{"compound": "Re2Hg3O8S2", "space_group": "#199", "method": "hybrid DFT (HSE06)", "V/N [Å3/atom]": 21.5}
{"compound": "NiSrC2", "space_group": "#38", "method": "DFT (r2SCAN)", "V/N [Å3/atom]": 14.0}
{"compound": "BiCa2", "space_group": "#139", "method": "r2SCAN+rVV10", "V/N [Å3/atom]": 32.6, "experimental value": "volume 30.71 Å³/atom (diffraction)"}
{"compound": "Sc2NiGe", "space_group": "P21/m", "method": "DFT-PBE", "V/N [Å3/atom]": 18.1}
{"compound": "double perovskite MoNiBa2O6", "method": "r2SCAN+U", "V/N [Å3/atom]": 13.1, "experimental value": "volume 13.03 Å³/atom (diffraction)"}
{"compound": "Be6C16N3", "space_group": "#65", "system": "no spin", "method": "DFT (r2SCAN)", "V/N [Å3/atom]": 7.8}
{"compound": "Zn2RbSb2", "space_group": "#139", "method": "DFT-PBEsol", "V/N [Å3/atom]": 27.9}
{"compound": "AsN4S4F5", "space_group": "#11", "method": "r2SCAN+D4", "V/N [Å3/atom]": 15.7}
{"compound": "Ni2Fe2Tc2O9", "space_group": "P-3c1", "method": "r2SCAN+U", "V/N [Å3/atom]": 10.4}
{"compound": "AlPdTa", "space_group": "#190", "method": "DFT (r2SCAN)", "V/N [Å3/atom]": 16.0}
{"compound": "In4NiLa", "space_group": "#63", "method": "DFT (r2SCAN)", "V/N [Å3/atom]": 23.0, "experimental value": "volume 22.78 Å³/atom (diffraction)"}
{"compound": "NbPS", "space_group": "#71", "method": "DFT-PBE", "V/N [Å3/atom]": 16.4, "experimental value": "volume 16.08 Å³/atom (diffraction)"}
{"compound": "AuBaTeF", "space_group": "#11", "method": "r2SCAN+rVV10", "V/N [Å3/atom]": 24.0}
{"compound": "TiIn2Br6", "space_group": "#162", "method": "r2SCAN+rVV10", "V/N [Å3/atom]": 33.2}
{"compound": "Si6C8N3F15", "space_group": "#143", "method": "r2SCAN+rVV10", "V/N [Å3/atom]": 12.2}
{"compound": "LHO pyrochlore", "method": "hybrid DFT (HSE06)", "V/N [Å3/atom]": 14.2}